First-principles data

rhombohedral NaKTa2O6 in #146, at 2 GPa | PBEsol | a-axis length 5.584 angstrom | lattice constant c 13.70 angstrom | ρ_calc 7.002 g/cc | ⟨d_NN⟩ 2.114 angstrom | average of the 3 shortest interatomic distances from the K site 2.691 angstrom
tetragonal Hf2Ni2Sn in #127, +1% uniaxial strain along [001] | PBE | a-axis length 7.057 angstrom | lattice constant c 3.422 angstrom | ρ_calc 11.56 g/cc | ⟨d_NN⟩ 2.639 angstrom | shortest Ni–X distance (X in the first shell) 2.513 angstrom | longest Ni bond length in the first coordination shell 2.786 angstrom
trigonal GeGa4Te7 in #164 | rev-vdW-DF2 | a-axis length 4.122 angstrom | lattice constant c 21.73 angstrom | ρ_calc 6.466 g/cc | ⟨d_NN⟩ 2.828 angstrom | shortest Ga–X distance (X in the first shell) 2.762 angstrom | longest Ga bond length in the first coordination shell 3.046 angstrom
orthorhombic Al5B2P7 in #44, -1.5% biaxial strain in the (001) plane | PBEsol | a-axis length 3.577 angstrom | b lattice parameter 25.34 angstrom | lattice constant c 5.341 angstrom | ρ_calc 2.561 g/cc | ⟨d_NN⟩ 2.166 angstrom | shortest B–X distance (X in the first shell) 1.981 angstrom
SrLa2Sn3O9 in P-3m1, at 5 GPa | PBEsol | a-axis length 5.797 angstrom | lattice constant c 7.109 angstrom | ρ_calc 6.947 g/cc | ⟨d_NN⟩ 2.184 angstrom | shortest O–X distance (X in the first shell) 2.023 angstrom | longest O bond length in the first coordination shell 2.075 angstrom
hexagonal TiHfSi in #194, +2.4% biaxial strain in the (0001) plane | PBEsol | a-axis length 4.599 angstrom | lattice constant c 5.494 angstrom | ρ_calc 8.398 g/cc | ⟨d_NN⟩ 2.686 angstrom | shortest Hf–X distance (X in the first shell) 2.747 angstrom | longest Hf bond length in the first coordination shell 2.989 angstrom
α-zirconium in #194 | PBEsol | a-axis length 3.185 angstrom | lattice constant c 5.119 angstrom | ρ_calc 6.737 g/cc | ⟨d_NN⟩ 3.152 angstrom | shortest Zr–X distance (X in the first shell) 3.152 angstrom | longest Zr bond length in the first coordination shell 3.185 angstrom; vs experiment: a = 3.231, c = 5.148 Å, density 6.51 g/cm³ (hcp, 293 K)
orthorhombic CuCoPtNi in #47, -0.75% biaxial strain in the (100) plane | LDA | a-axis length 3.595 angstrom | b lattice parameter 3.565 angstrom | lattice constant c 3.587 angstrom | ρ_calc 13.59 g/cc | ⟨d_NN⟩ 2.529 angstrom | shortest Ni–X distance (X in the first shell) 2.529 angstrom
antifluorite dipotassium monoxide | PBEsol | a-axis length 6.347 angstrom | ρ_calc 2.446 g/cc | ⟨d_NN⟩ 2.749 angstrom | shortest O–X distance (X in the first shell) 2.749 angstrom | longest O bond length in the first coordination shell 2.749 angstrom; vs experiment: a = 6.436 Å (anti-fluorite, 298 K), density 2.32 g/cm³ (cubic, 293 K, listed as specific gravity)
cubic MnZn in #221 | PBEsol | a-axis length 2.936 angstrom | ρ_calc 7.893 g/cc | ⟨d_NN⟩ 2.543 angstrom; vs experiment: a = 3.07 Å (diffraction)
rhombohedral Mo2CoNiSi2 in #166 | PBEsol | a-axis length 3.975 angstrom | lattice constant c 18.70 angstrom | ρ_calc 7.120 g/cc | ⟨d_NN⟩ 2.373 angstrom | shortest Co–X distance (X in the first shell) 2.379 angstrom | longest Co bond length in the first coordination shell 2.414 angstrom
tetragonal ZnIn2 in #140, +0.8% uniaxial strain along [001] | PBE | a-axis length 7.016 angstrom | lattice constant c 5.621 angstrom | ρ_calc 7.081 g/cc | ⟨d_NN⟩ 2.936 angstrom | shortest In–X distance (X in the first shell) 2.998 angstrom | longest In bond length in the first coordination shell 3.746 angstrom
α-moly disilicide, +2% biaxial strain in the (110) plane | PBE | a-axis length 3.237 angstrom | lattice constant c 8.028 angstrom | ρ_calc 6.007 g/cc | ⟨d_NN⟩ 2.615 angstrom | shortest Si–X distance (X in the first shell) 2.615 angstrom | longest Si bond length in the first coordination shell 2.697 angstrom; vs experiment: unstrained MoSi2 (C11b, I4/mmm): a = 3.206, c = 7.845 Å; unstrained MoSi2 (tetragonal, I4/mmm): density 6.26 g/cm³ (theoretical density)
orthorhombic HfMoP2 in #44 | PBE | a-axis length 3.265 angstrom | b lattice parameter 3.428 angstrom | lattice constant c 11.59 angstrom | ρ_calc 8.610 g/cc | ⟨d_NN⟩ 2.510 angstrom | shortest Hf–X distance (X in the first shell) 2.593 angstrom
rock salt indium mononitride | PBEsol | a-axis length 4.653 angstrom | ρ_calc 8.493 g/cc | ⟨d_NN⟩ 2.327 angstrom; vs experiment: InN (wurtzite, P63mc): density 6.78 g/cm³
orthorhombic KLuHf2O6 in #38, at 8 GPa | PBEsol | a-axis length 8.064 angstrom | b lattice parameter 5.595 angstrom | lattice constant c 5.730 angstrom | ρ_calc 8.570 g/cc | ⟨d_NN⟩ 2.094 angstrom | average of the 12 shortest interatomic distances from the Lu site 2.720 angstrom
rhombohedral In6GaAs7 in #160, +1% biaxial strain in the (0001) plane | PBE | a-axis length 4.379 angstrom | lattice constant c 73.91 angstrom | ρ_calc 5.207 g/cc | ⟨d_NN⟩ 2.649 angstrom | shortest In–X distance (X in the first shell) 2.677 angstrom | longest In bond length in the first coordination shell 2.686 angstrom
Pb2HgH6 in I4/mmm | PBEsol | a-axis length 4.208 angstrom | ρ_calc 9.541 g/cc | ⟨d_NN⟩ 2.095 angstrom
monoclinic Mo3Mn3B4 in #6 | PBE | a-axis length 5.688 angstrom | b lattice parameter 3.143 angstrom | lattice constant c 5.697 angstrom | β (conventional cell) 90.70 °
Cd2Si2P3I3 in Cm, at 2 GPa | rev-vdW-DF2 | a-axis length 20.57 angstrom | b lattice parameter 3.694 angstrom | lattice constant c 6.414 angstrom | ρ_calc 5.341 g/cc | ⟨d_NN⟩ 2.582 angstrom | shortest Si–X distance (X in the first shell) 2.341 angstrom
monoclinic TiCo2PtSi4 in #6 | PBE | a-axis length 5.508 angstrom | b lattice parameter 3.226 angstrom | lattice constant c 6.140 angstrom | ρ_calc 7.200 g/cc | ⟨d_NN⟩ 2.348 angstrom | β (conventional cell) 90.50 °
orthorhombic Zn2NBr in #62, -2.4% biaxial strain in the (100) plane | PBE | a-axis length 6.399 angstrom | b lattice parameter 6.023 angstrom | lattice constant c 7.587 angstrom | ρ_calc 5.103 g/cc | ⟨d_NN⟩ 2.072 angstrom | shortest N–X distance (X in the first shell) 1.875 angstrom
orthorhombic Pb2BiTaO6 in #25 | rev-vdW-DF2 | a-axis length 3.941 angstrom | b lattice parameter 7.973 angstrom | lattice constant c 5.397 angstrom | ρ_calc 8.814 g/cc | ⟨d_NN⟩ 2.095 angstrom
cubic pyrochlore scandium digermanate, +1.6% biaxial strain in the (111) plane | PBEsol | a-axis length 9.686 angstrom | ρ_calc 5.078 g/cc | ⟨d_NN⟩ 1.941 angstrom | shortest Ge–X distance (X in the first shell) 1.869 angstrom | longest Ge bond length in the first coordination shell 1.908 angstrom | out-of-plane strain ε_⊥ for the (111) orientation -1.207 %